Computed values

[r2SCAN+rVV10] zincblende LiF: cell volume per atom = 9.8 Å^3/atom [experiment: LiF (Fm-3m): volume = 8.17 Å³/atom (diffraction)]
[DFT-r2SCAN] NiLa3O4 [R-3m, No. 166]: cell volume per atom = 16.9 Å^3/atom